[PBEsol] Mg4ZrN4 (P-43m), +1.5% biaxial strain in the (001) plane: average electron effective mass = 0.37 m0
[r²SCAN] Cr1 N1 (I4/mmm, No. 139), +1.5% shear strain between [110] and [001]: maximum local spin moment = 2.655 μ_B, ΔE vs. the undeformed cell = 0.911 meV/atom, τ_shear = 1.978 GPa; vs experimental value: unstrained Cr1 N1 (orthorhombic, Pnma): ordered moment 2.4 μB (for Cr)
[CHGNet 0.3.0 (machine-learned potential)] ε-Ag3Sn, +2.4% biaxial strain in the (010) plane, other dimensions held: ΔE vs. the undeformed cell = 9.654 meV/atom, mean in-plane stress σ∥ (positive = tensile) = 2.974 GPa
[PET-OMAD-S (machine-learned potential)] Bi (I41/amd): average volume per atom = 32.3 Å3/atom; vs experimental value: Bi (R-3m): volume 35.38 Å³/atom (diffraction)
[PBE] Cu (Fm-3m, No. 225): longitudinal wave velocity of the polycrystalline aggregate = 4.828 km/s, isotropic aggregate VS = 2.390 km/s, Debye temperature from elastic constants = 348.8 K; vs experimental value: longitudinal speed of sound 4600 m/s, or 4.6 km/s (293 K), transverse speed of sound 2.27 km/s (approximate), Debye temperature 315 K (fcc, mean value)
[r²SCAN] Ge2 O8 Si1 Zr1 (C2, No. 5), C2 order with 50% unlike pairs (remark: doubtful: it includes the strain energy of another functional's geometry): E_form = -2.42 eV atom⁻¹
[GFN1-xTB (tight binding)] SnSi5C6 (C2), +0.8% biaxial strain in the (100) plane: orientationally averaged effective hole mass (harmonic average) = 0.825 m0, ΔE vs. the undeformed cell = 1.982 meV/atom, mean in-plane stress σ∥ (positive = tensile) = 3.385 GPa
[EAM (force field)] Mo3 Ta1 W2 (Pm, No. 6), -1.5% uniaxial strain along [100]: ΔE vs. the undeformed cell = 3.862 meV/atom, uniaxial stress σ (positive in tension) = -5.227 GPa
[PBE] Li4AgCuP2 (R3m): average volume per atom = 13.3 Å3/atom
[PBE+D3(BJ)] Bi2 Sb1 Sc1 Se6 (R3m, No. 160): E_form = -0.67 eV atom⁻¹
[PBE] W2O3S3 (Cmm2) (remark: doubtful): density of electronic states g(E) within roughly 0.2 eV on either side of the Fermi level = 0.044 states/eV per atom
[PBE] Fe3Co8Si5 (Pm-3m): maximum local spin moment = 2.850 μ_B
[PBEsol] La1 O3 Y1 (P3m1, No. 156): average volume per atom = 14.6 Å3/atom
[r²SCAN] Si1 Zr1 (Fm-3m, No. 225): longitudinal wave velocity of the polycrystalline aggregate = 6.031 km/s, isotropic aggregate VS = 3.154 km/s, Debye temperature from elastic constants = 388.9 K
[PET-OMat-S (machine-learned potential)] MnFe2Pt4Ni5 (P4mm), +3% uniaxial strain along [001]: ΔE vs. the undeformed cell = 5.612 meV/atom, uniaxial stress σ (positive in tension) = 4.907 GPa
[PBEsol] Cu2Se (Pn-3m) (remark: doubtful): orientationally averaged effective hole mass (harmonic average) = 0.668 m0; vs experimental value: Cu2Se (phase not stated): hole mass 0.5 m_e (300 K, approximate)
[PBE+U] Mn2 O9 Ru1 Sr3 (P63/mmc, No. 194): lattice parameter along the a axis = 5.587 Å, unit cell dimension c = 13.82 Å
[r²SCANh] Cs2 Mn1 Se2 (Ibam, No. 72): total magnetic moment per atom = 1.00 μB per atom
[MACE-MPA-0 (machine-learned potential)] CsCl-type ScCu: K0 = 79 GPa
[PBE] Al6 As1 P2 Sb3 (Cm, No. 8): average volume per atom = 25.7 Å3/atom
[PET-OMAD-S+D3(BJ) (machine-learned potential)] normal spinel Mg2SnO4, at 10 GPa: average volume per atom = 10.5 Å3/atom
[MACE-MPA-0 (machine-learned potential)] Ge2 Nb1 (Pnma, No. 62) (remark: without LO-TO splitting): top zone-centre optical mode = 279 cm-1
[PBEsol] Co3 Ge2 Hf3 Si1 (P-6, No. 174), on the lattice of Ti3Co3Ge2Si: mean distance to the closest neighbouring atom = 2.412 Å, mean bond length between the Hf site and its 15 nearest neighbours = 2.836 Å
[PET-OMAD-S (machine-learned potential)] In2Ga2N3As (Cm): lowest zone-centre optic mode frequency (negative when imaginary) = 60.02 cm-1
[PET-OMat-S (machine-learned potential)] O5 Sb1 Ta1 (Cmcm, No. 63): lowest zone-centre optic mode frequency (negative when imaginary) = -144.6 cm-1
[PBE] Cd2 Mg1 O6 W1 (I4/m, No. 87), on the lattice of Sr2MgWO6: calculated direct gap Eg,dir = 1.344 eV
[PBEsol] YAu2Tl (Fm-3m), at 1.5 GPa (remark: without LO-TO splitting): top zone-centre optical mode = 137 cm-1
[rev-vdW-DF2] ordered W0.5Mo0.5Se0.5Te1.5 (P3m1, No. 156), -1% biaxial strain in the (0001) plane: εzz (z normal to the (0001) plane) = 0.477 %
[rigid-ion Morse (force field)] rutile SnO2 (P42/mnm), -1.2% biaxial strain in the (110) plane: ΔE vs. the undeformed cell = 5.746 meV/atom, mean in-plane stress σ∥ (positive = tensile) = -6.570 GPa
[PBEsol] C2 Hf1 Si1 (P63mc, No. 186): K0 = 174 GPa
[PBEsol] Cu7 In1 O4 (C2/m, No. 12) (remark: doubtful): E_form = -0.42 eV atom⁻¹
[LDA] IrCo3 (Cmmm): total magnetic moment per atom = 1.21 μB per atom